Computed values

Compound & Space group & Case & Theory & Result & lab value \\
\hline
BaV₃O₈ & P2₁/m, no. 11 & (101̄) slab & r2SCAN+U & adsorption energy of H2O on a metal or metalloid ion -0.81 eV; adsorption energy of NH3 on a metal or metalloid ion -0.80 eV; adsorption energy of H2O on a metal or metalloid ion less that of NH3 -0.01 eV & - \\
InGa₃N₄ & Cm, no. 8 & Ag dopant on a Ga site & the study of a defect (r2SCAN, against HSE06's band edges, with one trapped carrier's self-interaction removed) & defect's formation energy in mid-gap, under the growth that favours it 4.53 eV; defect's formation energy in mid-gap on its cheapest site, under the growth that favours it 4.53 eV & - \\
CdAlSbS & R3m, no. 160 & - & r2SCAN & shear modulus 25 GPa; Young's modulus 65 GPa & - \\
Cs₂SiS₃ & C2/m, no. 12 & - & GLLB-SC & calculated excess of the least direct gap over the band gap in GLLB-SC 0.04 eV & - \\
BiInSe₃ & R3m, no. 160 & - & HSE06 & calculated least direct gap 1.27 eV; calculated band gap with spin-orbit coupling 0.65 eV & BiInSe3 (alloy, R-3m): band gap = 0.85 eV (film, optical) \\
Zr₅N₂ & C2/c, no. 15 & (201̄) slab & r2SCAN & adsorption energy of whole H2O in r2SCAN -1.06 eV & - \\
CdZn₂Te₃ & Imm2, no. 44 & - & r2SCAN+rVV10 & volume 30.1 Å³/atom & - \\
CeRuB₂ & Pnma, no. 62 & (101) slab & r2SCAN & work function 2.53 eV & - \\
InAl₂As₃ & Cc, no. 9 & Ni dopant on an In site & the study of a defect (r2SCAN+rVV10, against HSE06's band edges) & defect's formation energy in mid-gap, under the growth that favours it 1.50 eV; defect's formation energy in mid-gap on its cheapest site, under the growth that favours it 1.50 eV & - \\
Mn₂Sb₃O₆Cl & P2/c, no. 13 & - & r2SCAN+U+rVV10 & bulk modulus 34 GPa & - \\
AgSi2P3 & Cc & (010) surface, against: water & HSE06, as a correction to r2SCAN+rVV10 & ionisation energy by HSE06 5.19 eV; electron affinity by HSE06 4.31 eV & - \\
CaZn₂N₂ & P3̄m1, no. 164 & - & DD-r2SCANH with spin-orbit coupling & calculated band gap 2.08 eV & band gap = 1.9 eV (crystalline CaZn2N2, powder, 300 K, optical absorption) \\